{"compound": "CdPb3Te4", "space_group": "Pm-3m", "system": "+2.4% biaxial strain in the (001) plane", "method": "GGA-PBEsol", "mass density [g/cm³]": 7.762, "mean nearest-neighbour distance [Å]": 3.159, "shortest Cd nearest-neighbour distance [Å]": 3.159, "longest center-to-vertex distance in the Cd coordination polyhedron [Å]": 3.246, "strain perpendicular to the (001) plane [%]": -0.358}
{"compound": "InGaSSe", "space_group": "P3m1", "method": "PBE+D4", "E_form [eV per atom]": -0.58}
{"compound": "Cs4SnO4", "space_group": "C2/c, #15", "method": "MACE-MPA-0 (machine-learned potential)", "V/N [Å³/atom]": 27.4, "measured": "Cs4SnO4 (P21/c): volume 25.88 Å³/atom (diffraction)"}
{"compound": "antifluorite dimagnesium plumbide", "system": "+1.5% uniaxial strain along [001]", "method": "PW91", "theoretical E_g [eV]": 0.00}
{"compound": "B2 iron monoaluminide", "method": "GGA-PBE", "near-Fermi-level density of states (DOS, window half-width ≈ 0.2 eV) [states/eV per atom]": 1.100, "Fermi-surface average of v_F [10⁵ m/s]": 3.067, "spin polarisation in the vicinity of the Fermi level [%]": -78.00, "largest local magnetic moment (spin contribution) [μ_B]": 0.816, "measured": "ordered moment 0 μB (for Fe)"}
{"compound": "molybdenum monophosphide", "space_group": "P-6m2, #187", "method": "GGA-PBEsol", "a-axis lattice constant [Å]": 3.206, "length of lattice vector c [Å]": 3.170, "mass density [g/cm³]": 7.470, "mean nearest-neighbour distance [Å]": 2.437, "minimum Mo–neighbor distance d_min [Å]": 2.437, "measured": "a = 3.23, c = 3.2 Å (WC type), density 7.34 g/cm³ (hexagonal, 298 K)"}
{"compound": "Sr2OCl2", "space_group": "Cmmm, #65", "method": "r²SCAN", "E_form [eV per atom]": -2.75}
{"compound": "Pt8In2Te", "space_group": "P4/mmm, #123", "system": "-1.5% biaxial strain in the (001) plane", "method": "GGA-PBEsol", "strain perpendicular to the (001) plane [%]": 2.141}
{"compound": "B1 zinc monoxide", "method": "HSE06@PBE", "theoretical minimum vertical band gap [eV]": 3.802, "measured": "ZnO (P63mc): band gap 3.37 eV (300 K)"}
{"compound": "LiFeSi2", "space_group": "Cmcm, #63", "method": "GGA-PBEsol", "remark": "doubtful: it includes the strain energy of another functional's geometry", "E_form [eV per atom]": -0.19}
{"compound": "Sr2RuPbO6", "space_group": "I4/m, #87", "method": "MACE-MPA-0 (machine-learned potential)", "remark": "without LO-TO splitting", "ω_max(Γ) [cm⁻¹]": 470}
{"compound": "V2TaTiC4", "space_group": "P2/c, #13", "system": "+1.5% biaxial strain in the (100) plane", "method": "LDA", "near-Fermi-level density of states (DOS, window half-width ≈ 0.4 eV) [states/eV per atom]": 0.453}
{"compound": "Sb2SSeTe", "system": "atomically thin sheet, +3% biaxial strain in its plane", "method": "PBE+D3(BJ)", "remark": "doubtful", "conduction band minimum below the vacuum level [eV]": 4.36}
{"compound": "Eu3Pt4In4", "space_group": "I-43m, #217", "method": "MACE-MPA-0 (machine-learned potential)", "lowest q = 0 optical phonon frequency ν_opt (minus sign if imaginary) [cm⁻¹]": -25.28}
{"compound": "InGaTe2", "space_group": "I222", "method": "LDA", "remark": "doubtful: it includes the strain energy of another functional's geometry", "E_form [eV per atom]": -0.20}
{"compound": "strontium disilicide", "space_group": "P4_332, #212", "method": "GGA-PBE", "a-axis lattice constant [Å]": 6.561, "mass density [g/cm³]": 3.382, "mean nearest-neighbour distance [Å]": 2.690, "measured": "a = 6.54 Å (SrSi2 type), density 3.401 g/cm³ (X-ray)"}
{"compound": "CdZnO2", "space_group": "P3m1, #156", "system": "-0.5% biaxial strain in the (0001) plane", "method": "PBEsol0", "theoretical minimum vertical band gap [eV]": 2.059}
{"compound": "chromium(III) phosphide", "space_group": "P-6m2, #187", "method": "GGA-PBE", "near-Fermi-level density of states (DOS, window half-width ≈ 0.2 eV) [states/eV per atom]": 0.575, "Fermi-surface average of v_F [10⁵ m/s]": 3.683, "structural energy difference relative to the Pnma form [meV atom⁻¹]": 38.93}
{"compound": "YSc4N5", "space_group": "I4/m", "method": "PET-OMAD-S+D3(BJ) (machine-learned potential)", "V/N [Å³/atom]": 11.5}
{"compound": "CaH2O2", "system": "atomically thin sheet", "method": "PW91", "conduction band minimum below the vacuum level [eV]": 1.27}
{"compound": "GeSi5N8", "space_group": "I-4, #82", "system": "-3% uniaxial strain along [110]", "method": "GFN1-xTB (tight binding)", "ΔE vs. the undeformed cell [meV atom⁻¹]": 8.231, "stress along the uniaxial loading direction (positive for tension) [GPa]": -8.088}
{"compound": "tungsten(IV) telluride", "system": "atomically thin sheet, -1.6% uniaxial strain in its plane, at right angles to a shortest lattice vector", "method": "GGA-PBEsol", "mean nearest-neighbour distance [Å]": 2.698, "thickness between the outermost atoms [Å]": 3.641, "shortest W nearest-neighbour distance [Å]": 2.698, "longest center-to-vertex distance in the W coordination polyhedron [Å]": 2.708, "in-plane lateral strain [%]": 0.260}
{"compound": "Fe3Co", "space_group": "Pm-3m, #221", "system": "on the lattice of Fe3Pt", "method": "GGA-PBE", "net spin moment [Bohr magnetons per atom]": 2.44, "measured": "unstrained Fe3Co (phase not stated): saturation moment per atom 2.5 μB (approximate peak value of Fe-Co alloys near this composition)"}
{"compound": "LiNbO3-type ZnSnO3", "space_group": "R3c", "method": "SevenNet-l3i5 (machine-learned potential)", "V/N [Å³/atom]": 11.7}
{"compound": "NbWMo2Se8", "space_group": "Pmm2, #25", "system": "+3% biaxial strain in the (010) plane", "method": "PBE+D3(BJ)", "longest center-to-vertex distance in the W coordination polyhedron [Å]": 2.558, "strain perpendicular to the (010) plane [%]": -1.284}
{"compound": "1T-nickel ditelluride", "method": "PBE+D3(BJ)", "near-Fermi-level density of states (DOS, window half-width ≈ 0.2 eV) [states/eV per atom]": 0.530, "Fermi-surface average of v_F [10⁵ m/s]": 6.108, "arithmetic mean of the Voigt and Reuss shear moduli [GPa]": 35.05, "Young's modulus (Voigt–Reuss–Hill average) [GPa]": 90.15, "polycrystalline Poisson's ratio ν (Hill average)": 0.286}
{"compound": "sodium metaniobate", "space_group": "Pna2_1, #33", "system": "+3% biaxial strain in the (001) plane, other dimensions held", "method": "r²SCAN", "theoretical E_g [eV]": 3.03, "measured": "unstrained NaNbO3 (orthorhombic perovskite, Pbcm): band gap 3.45 eV"}
{"compound": "Sc3GaN4", "space_group": "C2/m, #12", "method": "HSE06", "theoretical minimum vertical band gap [eV]": 2.397}
{"compound": "zinc telluride", "space_group": "P6_422, #181", "method": "optB88-vdW", "V/N [Å³/atom]": 27.3, "measured": "ZnTe (F-43m): volume 28.08 Å³/atom (diffraction)"}
{"compound": "rock-salt magnesium selenide", "method": "HSE06@PBE", "theoretical E_g [eV]": 2.70, "measured": "MgSe (zinc blende, F-43m): band gap 4.05 eV (300 K)"}
{"compound": "Sc2InGaN4", "space_group": "Pmmm, #47", "method": "PET-OMat-S (machine-learned potential)", "E_form [eV per atom]": -0.86}
{"compound": "ScInN2", "space_group": "P3m1, #156", "method": "GGA-PBEsol", "V/N [Å³/atom]": 14.8}